| Compound | Space group | System | Method | Result | experiment |
|---|---|---|---|---|---|
| Hf2CS MAX phase | P63/mmc, #194 | - | r2SCAN meta-GGA | mass per unit volume 11.20 g/cm3; cohesive energy 7.31 eV atom⁻¹; electronic density of states at the Fermi level N(E_F) 0.144 per eV per atom | - |
| Rh2CuPb intermetallic | Fm-3m, #225 | - | r2SCAN meta-GGA | volume per atom 15 Å³/atom | - |
| MnO(OH) | Cc | - | r2SCAN+U+rVV10 | volume per atom 9 Å³/atom | MnO(OH) (Pnma): volume 8.72 Å³/atom (diffraction) |
| YOsGa2 intermetallic | Cmcm, #63 | - | r2SCAN meta-GGA | magnetization M 0.0 μB per atom | - |
| RhAsSe | P213, #198 | - | r2SCAN meta-GGA | mass per unit volume 8.02 g/cm3; cohesive energy 4.28 eV atom⁻¹ | RhAsSe (pyrite-type derivative): density 8.16 g/cm³ (298 K, X-ray density) |
| P8Cl | C2/m, #12 | - | r2SCAN+rVV10 | bulk modulus 29 GPa | - |
| calcium thioaluminate | I-4, #82 | - | HSEsol | magnetization M 0.0 μB per atom | - |
| double perovskite strontium zinc tungstate | P21/c, #14 | - | r2SCAN meta-GGA | magnetization M 0.0 μB per atom | - |
| lithium zirconium nitride (LiZr2N3) | Immm, #71 | - | r2SCAN meta-GGA | magnetization M 0.0 μB per atom | - |
| MnFeSn4 | P4/m | - | r2SCAN meta-GGA | magnetization M 0.0 μB per atom | - |
| NaMnP | Pnma | - | r2SCAN+rVV10 | formation energy per atom -0.6 eV atom⁻¹ | - |
| Fe2O(PO4) | C2/c, #15 | - | r2SCAN+U | mass per unit volume 4.11 g/cm3; energy above the convex hull of competing phases -13 meV/atom | Fe2O(PO4) (α, Pnma): density 4.039 g/cm³ (single crystal) |
| potassium scandium tetrafluoride | P2/c, #13 | - | r2SCAN meta-GGA | formation energy per atom -3.9 eV atom⁻¹ | - |
| calcite-type manganous carbonate | - | transition: Néel | r2SCAN+U fit to orders, mean field | MFA antiferromagnetic transition temperature T_N by energy-mapping analysis 37 K | - |
| iron difluoride | Pbcn, #60 | - | DFT (PBE) | formation energy per atom -1.9 eV atom⁻¹ | FeF2 (P42/mnm): formation enthalpy -711.3 kJ/mol (298 K) |
| magnesium titanium nickel antimonide (MgTiNi2Sb2) | P-4m2, #115 | - | DFT (PBE) | volume per atom 18 Å³/atom | - |
| ScNbN2 | P63/mmc | - | DFT-LDA | volume per atom 10 Å³/atom | - |
| palladium rhodium telluride (PdRhTe) | Pnma, #62 | - | r2SCAN meta-GGA | mass per unit volume 10.23 g/cm3; energy above the convex hull of competing phases 20 meV/atom; cohesive energy 4.24 eV atom⁻¹; electronic density of states at the Fermi level N(E_F) 0.53 per eV per atom | - |
| rubidium gold iodide (Rb3Au2I) | P-3m1, #164 | - | r2SCAN+rVV10 | formation energy per atom -0.7 eV atom⁻¹ | - |
| LiAgSnTe2 | P4/nmm | - | HSE06 with spin-orbit coupling | calculated band-gap energy 0.4 eV | - |
| niobium osmium antimonide (Nb2OsSb7) | I4/mmm, #139 | - | r2SCAN meta-GGA | magnetization M 0.0 μB per atom | - |
| CaPdCl6 | R3 | - | r2SCAN+rVV10 | magnetization M 0.0 μB per atom | - |
| Ba3Al2Si3 | P-62c | - | r2SCAN meta-GGA | volume per atom 32 Å³/atom | - |
| Cs4SeS3 | Pmm2, #25 | - | r2SCAN meta-GGA | magnetization M 0.0 μB per atom | - |